Calculated properties

MACE-MPA-0 (machine-learned potential) gives Ti3Sn in Cmcm a formation energy of -0.31 eV per atom.
GGA-PBE predicts that orthorhombic AuAgLi4F10 in Amm2 has a highest zone-centre vibration of the computed cell of 629.1 cm⁻¹.
LAK predicts that the γ-P3N5 (100) surface (slab thickness = 5.2 Å) has a computed smallest direct gap of 1.711 eV.
As measured, CdTe (F-43m) has a formation enthalpy of -22.1 kcal/mol, or -0.479 eV/atom (zincblende). PBE+D3(BJ) predicts that zinc-blende CdTe in F-43m (remark: doubtful: it includes the strain energy of another functional's geometry) has a formation energy of -0.34 eV per atom.
GGA-PBEsol predicts that a neutral Al-on-P antisite (next to 1 Al and 3 Ga) in rhombohedral AlGaP2 in R3m (supercell size: 28 atoms) has a mean outward shift of the defect site's first shell of neighbours of 0.123 Å and a largest shift of a host atom of 0.178 Å.
HSE06@PBE predicts that the trigonal SnGe2SeTe2 (11-20) surface in P3m1 (slab thickness = 4.2 Å) has a computed smallest direct gap of 1.121 eV.
SevenNet-l3i5 (machine-learned potential) gives tetragonal NbTaSe8 in P422 a formation energy of -0.51 eV per atom.
GGA-PBEsol predicts that a neutral O vacancy (site 4 of 4) in CsInMoWO8 in P3m1 (36-atom cell, from the pure elements) (remark: doubtful: it includes the strain energy of another functional's geometry) has a formation energy of 4.18 eV.
In experiments on the (110) surface of ZnTe (F-43m), the ionisation energy is 5.75 eV ((110) face). r²SCAN+D3(BJ) gives the (110) surface of ZnTe in F-43m (15.0 Å film) an ionization energy of 5.37 eV.
HSE predicts that a substitutional Li impurity (site 1 of 2) in 2H graphite (C) (3.57% Li-doped) (remark: doubtful: the cell's symmetry or starting geometry may have kept it from a lower structure) has a net spin moment of the cell of 3 μB and a largest spin moment on one atom of 0.296 μB.
rVV10 gives Br substituting for S in WMoS2Te2 in P-6m2 (under -1.6% of biaxial strain in the (0001) plane (on the ordered crystal's own axes), 1 in 8) a lattice constant a of 3.344 Å, a lattice constant c of 13.55 Å, a mean distance from the doped site to its 3 nearest neighbours of 2.705 Å and a change in volume per atom of 0.870 %.
r²SCAN gives the tetragonal Rh2ThSi2 (100) surface in I4/mmm (slab thickness = 6.1 Å) a density of states within about 0.2 eV of the Fermi level of 0.729 states/eV per atom.